Computed values

| Crystal | Space group | Case | Theory | Remark | Formation energy per atom [eV atom⁻¹] | measured |
|---|---|---|---|---|---|---|
| rhombohedral yttrium oxyfluoride | R-3m | relaxed from C2/m | SevenNet-l3i5 (machine-learned potential) | - | -3.87 | formation enthalpy = -1235 kJ/mol (powder, 298 K, oxide melt drop solution calorimetry) |
| titanium monosulfide | F-43m | - | PBE | - | -0.95 | TiS (P63/mmc): formation enthalpy = -269.8 kJ/mol (thermochemical tables of Kubaschewski et al.) |
| SnAgCu2 | Fm-3m | - | r2SCAN | doubtful | 0.09 | - |
| ordered Al0.5Ga0.5P | P-4m2 | - | PBEsol | - | -0.49 | - |
| Ge2Ga2Te5 | P-3m1 | - | SevenNet-l3i5 (machine-learned potential) | doubtful: it includes the strain energy of another functional's geometry | -0.14 | - |
| ordered Si2.25Ge0.75N4 | P1 | - | PBE | - | -0.79 | - |
| ScInNAs | P3m1 | - | LDA | - | -0.74 | - |
| ScGaO3 | R32 | - | PBE | - | -2.63 | - |
| ordered Ta0.5Nb0.5O2 | P-421m | - | PBE | doubtful: it includes the strain energy of another functional's geometry | -2.61 | - |
| ordered YSc0.5In0.5N2 | R-3m | - | PBEsol | - | -1.44 | - |
| NiHf2 | I4/mcm | - | r2SCAN | - | -0.33 | - |
| Mn3RuO8 | Pm | - | PBEsol | not the ground state; doubtful: it includes the strain energy of another functional's geometry | -1.54 | - |
| In4CuAg3 | Pmm2 | - | PET-OMat-S (machine-learned potential) | - | 0.03 | - |
| FeNbSe4 | P2/m | - | rev-vdW-DF2 | - | -0.53 | - |
| ordered HfS1.25Se0.75 | Cm | - | SevenNet-0 (machine-learned potential) | - | -1.49 | - |
| AlSc2N3 | Immm | - | r2SCAN | doubtful: it includes the strain energy of another functional's geometry | -1.86 | - |